Computed values

corundum-type Ti2O3 (R-3c) by DFT (PBEsol) -> volume 10.2 Å³/atom; vs experimental value: volume = 10.44 Å³/atom (diffraction)
Ba6HfO8 (Fm-3m), at 2 GPa by DFT (r2SCAN) -> lattice constant a 10.68 Å, density 6.168 g/cm³, mean distance to the nearest neighbour 2.421 Å, shortest distance from Ba to its first shell of neighbours 2.669 Å, longest distance from Ba to its first shell of neighbours 2.722 Å, change in volume -2.308 %
Ga₃In₃SSe₅ (Cm), ε_biax = +1.5% in the (001) plane by r²SCAN+D3(BJ) -> lattice constant a 17.04 Å, lattice constant b 3.904 Å, lattice constant c 12.05 Å, density 4.969 g/cm³, mean distance to the nearest neighbour 2.493 Å, shortest distance from S to its first shell of neighbours 2.356 Å
SrSb2SnO6 (R3) by DFT (PBEsol) (remark: without LO-TO splitting) -> highest zone-center phonon frequency 652 cm-1
HgCs₂Se₂ (I4/mmm) by SOGGA11 (remark: doubtful: it includes the strain energy of another functional's geometry) -> formation energy -0.75 eV/atom
AuKS (Pnma) by HSE12 -> calculated band gap 3.33 eV
NiPt₂Ru₃ (P4/mmm), +1.5% biaxial strain in (100), no Poisson relaxation by WC -> density of states within about 0.2 eV of the Fermi level 1.393 states/eV per atom
MnReGa2Si2 (Imma) by r²SCAN+rVV10 (remark: doubtful: it includes the strain energy of another functional's geometry) -> energy of mixing from ReGaSi and MnGaSi in the P4/nmm structure 25.60 meV/atom
CdZn₂O₃ (Immm) by DFT (r2SCAN) -> density of states within about 0.2 eV of the Fermi level 0.084 states/eV per atom
sphalerite-type CdTe, uniaxial strain ε = +0.5% along [111] by WC -> calculated band gap 0.52 eV; vs experimental value: unstrained CdTe (F-43m): band gap = 1.4 eV (298 K, direct)
ZnN₆ (C2) by DFT (r2SCAN) (remark: without LO-TO splitting) -> highest zone-center phonon frequency 2233 cm-1
Mg2CdZnSe4 (Amm2) by DFT-LDA -> formation energy -0.90 eV/atom
Au₄Nb (C2/m) by SevenNet-l3i5 (machine-learned potential) -> elastic Debye temperature 125.7 K
CdAt2 (R-3m), at 1.5 GPa by r²SCAN+D3(BJ) -> calculated smallest direct gap 1.869 eV
In₂NiCa (Cmcm) by DFT (r2SCAN) -> density of states within about 0.4 eV of the Fermi level 0.450 states/eV per atom
HfAg2In (P2/m) by BEEF-vdW -> formation energy 0.04 eV/atom
Hg₂Cd₃Se₅ (I-4m2), uniaxial strain ε = -2% along [100] by DFT (PBEsol) (remark: without LO-TO splitting) -> highest zone-center phonon frequency 191 cm-1
yavapaiite-type SrGeP₂O₈ (C2/m), uniaxial strain ε = -0.5% along [010] by DFT (PBEsol) -> energy relative to the unstrained cell 0.210 meV/atom, uniaxial stress, positive in tension -1.105 GPa
AlLaCN₂O₂ (P3m1) by hybrid DFT (HSE06) -> calculated band gap 4.01 eV
InAgY₄ (P4/mmm) by DFT-LDA -> calculated band gap 0.00 eV
Heusler AlFe₂Ti by rSCAN (remark: doubtful: it includes the strain energy of another functional's geometry) -> formation energy -0.27 eV/atom
Au2In2Sb (P-3m1) by DFT (r2SCAN) (remark: without LO-TO splitting) -> highest zone-center phonon frequency 136 cm-1
ZnAs₂ (P-3m1) by MACE-MPA-0 (machine-learned potential) -> volume 19.7 Å³/atom; vs experimental value: ZnAs2 (P21/c): volume = 23.29 Å³/atom (diffraction)
B₃GaAs₄ (P3m1) by DFT (r2SCAN) (remark: without LO-TO splitting) -> highest zone-center phonon frequency 677 cm-1